When Ba2Cl6CsNa (R3) is calculated with DFT-HSE06, the calculated minimum vertical band gap is 6.449 eV.
We ran DFT-PBEsol on InN3Sc2 (P-3m1) and found that its calculated minimum vertical band gap is 2.054 eV.
We ran HISS on cassiterite (tin(IV) oxide) ((100) biaxial strain, ε = -0.75%) and found that its calculated minimum vertical band gap is 4.487 eV, its energy relative to the unstrained structure is 1.388 meV atom⁻¹ and its mean biaxial stress (tension positive) is -2.525 GPa. Experiment gives SnO2 (P42/mnm) a band gap of 3.6 eV (n-type).
When černýite (copper cadmium tin sulphide) (uniaxial strain ε = +1.2% along [001]) is calculated with DFT-HSE06, the calculated minimum vertical band gap is 1.216 eV, the energy relative to the unstrained structure is 0.420 meV atom⁻¹ and the applied uniaxial stress (σ > 0 for tension) is 0.531 GPa. As measured, unstrained Cu2CdSnS4 (I-42m) has a band gap of 1.45 eV.
We ran QSGW on h-boron nitride (applied [11-20]–[0001] shear of +2.4%) (remark: doubtful: the step to a band edge, which was taken from another method's bands, may not hold here) and found that its calculated minimum vertical band gap is 7.352 eV. As measured, BN (hexagonal (layered), P63/mmc) has a smallest direct gap of 6.42 eV (film, 300 K, photocurrent excitation spectroscopy).
We ran DFT (LDA) on GaO6Y3 (Cmc2_1) (under 12 GPa) and found that its calculated minimum vertical band gap is 4.096 eV. In experiments on GaO6Y3 (Cmc21) at ambient pressure, the band gap is 5.49 eV (powder, UV-visible absorption).
When dilithium oxide (Li2O) (P4_2/mnm) is calculated with PBE0, the calculated minimum vertical band gap is 5.933 eV.
We ran DFT-HSE06 on silver aluminium diselenide (AgAlSe2) (P3m1) ((0001) biaxial strain, ε = -1.5%) and found that its calculated minimum vertical band gap is 1.926 eV. In the lab, unstrained AgAlSe2 (I-42d) shows a band gap of 2.55 eV.
When Al2Ca2Se5 (P-3m1) ((0001) biaxial strain, ε = +0.5%) is calculated with r²SCAN+D3(BJ), the calculated minimum vertical band gap is 1.342 eV.
When In2Na2OSe3 (C2) is calculated with HISS, the calculated minimum vertical band gap is 2.721 eV, the shear modulus (VRH average) is 11.35 GPa, the Hill-averaged Young's modulus is 30.60 GPa, the Poisson's ratio (Hill) is 0.348, the longitudinal wave velocity of the polycrystalline aggregate is 3.366 km s⁻¹ and the transverse acoustic velocity vT in polycrystalline form is 1.626 km s⁻¹.
We ran DD-r²SCANH on 27R-carborundum (uniaxial strain ε = +1% along [0001]) and found that its calculated minimum vertical band gap is 4.562 eV. In the lab, unstrained SiC (cubic, F-43m) shows a smallest direct gap of 6.0 eV (300 K).
When NbN (I41md) (+2.4% biaxial strain in the (001) plane, other dimensions held) is calculated with DFT-HSE06, the calculated minimum vertical band gap is 1.054 eV.
When BN2Sc (R3m) is calculated with TM, the calculated minimum vertical band gap is 2.026 eV.
When Janus SnSSe (P3m1) is calculated with DD-r²SCANH, the calculated minimum vertical band gap is 2.333 eV.
When Br4RaSr (R-3m) ((0001) biaxial strain, ε = +1%) is calculated with DFT (LDA), the calculated minimum vertical band gap is 3.988 eV.
When ordered In0.5Al0.5Sb (P-4m2) ((001) biaxial strain, ε = -1.6%) is calculated with DFT-PBEsol, the calculated minimum vertical band gap is 0.483 eV.